Calculated properties

Calculations on the (010) face of monoclinic AgS [C2/c] (4.2 Å thin film) with DFT (PBEsol) yield a work function Φ of 5.40 eV.
Calculations on the (110) face of orthorhombic LaTiSi$_2$ [Pmn2$_1$] (10.1 Å thin film) with DFT-LDA yield a work function Φ of 3.51 eV.
Calculations on a substitutional Al impurity at the Zn site in a sheet of MgMnZn$_2$Cl$_8$ (1 out of 6) with DFT (PBE) yield a work function Φ of 3.81 eV.
With optB86b-vdW, we obtain for the (001) face of orthorhombic Sr$_2$CuO$_3$ [Immm] (6.3 Å thin film) a work function Φ of 2.39 eV.
Calculations on the (100) surface of Cr3GeN [P-421m] (5.3 Å film) with DFT-LDA (remark: doubtful) yield a work function Φ of 4.05 eV.
Calculations on the (10-11) face of rhombohedral AlCu [R-3m] (4.8 Å thin film) with DFT (r2SCAN) yield a work function Φ of 4.47 eV.
With DFT-LDA, we obtain for the (010) surface of TaWO4 [Cmmm] (14.2 Å film) a work function Φ of 5.30 eV.
With DFT (PBEsol), we obtain for the (001) face of tetragonal OsGa$_3$ [P4$_2$/mnm] (13.5 Å thin film) a work function Φ of 4.63 eV.
Calculations on the (1 1 0) surface of lithium cobalt oxide [P4/mmm] (film thickness 4.2 Å) with PBE+U (remark: doubtful) yield a work function Φ of 4.57 eV. In the lab, LiCoO2 (R-3m) shows a work function of 4.36 eV (p-type).
With DFT (r2SCAN), we obtain for the (100) surface of NbMoAs2 [Imm2] (6.7 Å film) a work function Φ of 4.31 eV.
With DFT (r2SCAN), we obtain for the (010) face of pyrite-type PdSe$_2$ (12.5 Å thin film) a work function Φ of 4.86 eV. As measured, PdSe2 (puckered pentagonal layered, Pbca) has a work function of 4.88 eV (film, 20 layers, Kelvin probe force microscopy).
With hybrid DFT (HSE06), we obtain for the (0001) face of trigonal Te [P3$_1$21] (8.0 Å thin film) a work function Φ of 4.75 eV. As measured, Te (hexagonal, P3121) has a work function of 4.95 eV.
Calculations on the (110) surface of Nb2Mo3 [C2/m] (12.7 Å film) with optB88-vdW yield a work function Φ of 4.25 eV.
With PBE+D3(BJ), we obtain for a two-dimensional crystal of monoclinic Hf$_2$TaS$_2$Se$_4$ [Cm] (2-layer) a work function Φ of 5.03 eV.
With DFT (PBE), we obtain for the (010) surface of ZrTiNb2N4 [C2/m] (6.3 Å film) a work function Φ of 3.33 eV.
Calculations on a neutral vacant Ta site in a sheet of TaS$_2$ (supercell of 36 atoms) with DFT-LDA yield a work function Φ of 5.51 eV.
Calculations on the (100) face of tetragonal CsO$_2$ (8.9 Å thin film) with DFT (PBE) yield a work function Φ of 3.50 eV.
Calculations on a film with its surfaces parallel to the (100) planes of ordered PtGe$_{0.5}$Si$_{0.5}$ (t$_{film}$ ≈ 7 Å, surface ∥ parent {110}_tet, Ta replacing the outermost Ge) with DFT (PBE) yield a work function Φ of 4.58 eV.
With DFT (PBE), we obtain for a film with its surfaces parallel to the (101) planes of CuO (thickness of about 10 Å, with substitution of the outermost O by S) a work function Φ of 5.33 eV.
With DFT (PBE), we obtain for the (100) face of tetragonal LaMnAs [P4/nmm] (8.0 Å thin film) a work function Φ of 2.64 eV.
Calculations on the (010) face of C54 TiSi$_2$ (4.1 Å thin film) with DFT (PBEsol) yield a work function Φ of 4.46 eV. In experiments on TiSi2 (Fddd), the work function is 3.95 eV.
With DFT (PBEsol), we obtain for the (010) face of orthorhombic HfZrTiN$_3$ [Imm2] (4.4 Å thin film) a work function Φ of 2.65 eV.
With DFT-LDA, we obtain for a two-dimensional crystal of trigonal TaPbPCl [P3m1] (2-layer) (remark: doubtful) a work function Φ of 4.15 eV.
With DFT (PBEsol), we obtain for the (100) surface of WSnO4 [Cmmm] (6.8 Å film) a work function Φ of 5.17 eV.